At the HSE06 level, PaHgPbBr6 [P-31c, No. 163] shows a theoretical minimum direct band gap of 2.80 eV.

According to HSE06, Fe3Ca3N5 [P-1, No. 2] has a theoretical minimum direct band gap of 2.16 eV.

At the HSE06 level, C10H16Cl4N6Pd [P-1, No. 2] shows a theoretical minimum direct band gap of 2.48 eV and a bandgap calculated with spin–orbit coupling (SOC) of 2.38 eV.

At the HSE06 level, Li3KGeO4 [P-1, No. 2] shows a theoretical minimum direct band gap of 6.07 eV and a bandgap calculated with spin–orbit coupling (SOC) of 5.99 eV.

In experiments on MgGeO3 (Pbca), the optical gap is 5.68 eV (polycrystal, 295 K, diffuse reflectance). According to GW (G0W0@r2SCAN), CaIrO3-type MgGeO3 has a theoretical minimum direct band gap of 5.64 eV, a Z(VBM) of 0.80, a Z factor at the conduction band edge of 0.85, a bandgap calculated with spin–orbit coupling (SOC) of 5.61 eV and a theoretical spin-orbit-corrected direct band-gap energy of 5.64 eV.

At the HSE06 level, C8H8ClN3O5Ru [P-1, No. 2] shows a theoretical minimum direct band gap of 3.46 eV and a bandgap calculated with spin–orbit coupling (SOC) of 3.36 eV.

According to HSE06, VRh2O6 [P321, No. 150] has a theoretical minimum direct band gap of 0.30 eV.

At the r2SCAN level, TcAgNaF6 [P-31c, No. 163] shows a theoretical minimum direct band gap of 2.51 eV.

According to HSE06, ZnPo [F-43m, No. 216] has a theoretical minimum direct band gap of 0.54 eV and a bandgap calculated with spin–orbit coupling (SOC) of 0.00 eV.

According to r2SCAN, CaSiO3 [Imma, No. 74] has a theoretical minimum direct band gap of 5.02 eV.

At the HSE06 level, CuAcTeO6 [P312, No. 149] shows a theoretical minimum direct band gap of 2.94 eV and a bandgap calculated with spin–orbit coupling (SOC) of 2.82 eV.

According to HSE06, Pr2O5C [Cmcm, No. 63] (remark: 4f levels left out) has a theoretical minimum direct band gap of 5.46 eV.